Simulation summary

Compound, Space group, System, Method, Remark, Calculated electronic band gap [eV], expt.
Hf₂Zr₂NbN₅, "I4/mmm, tetragonal", -, PW91, -, 0.0, -
Sc₂InAlO₆, "R3, rhombohedral", at 6 GPa, GW (G₀W₀@PBEsol), -, 5.8, -
Ga₂AlAs₃, "P3m1, trigonal", -, HSE03, -, 1.5, -
cubic K₂SiF₆, "Fm3̄m, cubic", -1.6% uniaxial strain along [001], PBE+D3, -, 7.4, "unstrained K2SiF6 (Fm-3m): optical gap 9.6 eV (powder, 7.3 K, exciton peak in synchrotron VUV luminescence excitation spectrum)"
GaTiTaO₆, "P4₂nm, tetragonal", at 5 GPa, DFT-PBE, -, 1.8, -
tetragonal SiS₂, -, +1.6% biaxial strain in the (001) plane, HSE06@PBE, -, 4.4, -
ZnAl₂SnO₆, "P3̄m1, trigonal", -2% biaxial strain in the (0001) plane, B3LYP, -, 0.8, -
GaAlO₃, "Cm, monoclinic", +4.5% uniaxial strain along [100], PBE0@PBE, -, 5.4, "GaAlO3 (alloy, R-3c): band gap 6.45 eV (film, XPS energy-loss onset)"
alpha-PbO, "P4/nmm, tetragonal", -0.5% biaxial strain in the (001) plane, DFT-HSE06, -, 2.0, "unstrained PbO (litharge (α, tetragonal), P4/nmm): band gap 1.9 eV"
GePb₃, "P4̄m2, tetragonal", at 2 GPa, PBE+D3(BJ), -, 0.0, -
YCuOS, "Pmm2, orthorhombic", +1.6% biaxial strain in the (001) plane, revPBE, doubtful: so small a gap may close between the k-points, 0.0, -
Na₄H₃F, "Pm3̄m, cubic", "+1% uniaxial strain along [110], other dimensions held", DFT-r2SCAN, -, 4.4, -
InGaP₂, "P3m1, trigonal", +3% shear strain between [11-20] and [1-100], DFT-PBEsol, -, 0.5, "unstrained Ga0.5In0.5P (alloy, F-43m): band gap 1.9 eV (298 K, direct, random alloy (disordered Ga/In))"
vysotskite (PdS), P42/m, -, HSE03, -, 0.7, "band gap 1.6 eV (approximate, n-type)"
CuMnO₂, "P1̄, triclinic", -, DFT-HSE06, -, 2.1, -
MgSn₃Zn₂O₆, "P4mm, tetragonal", on the lattice of CdSn3Zn2O6, DFT-r2SCAN, -, 0.0, -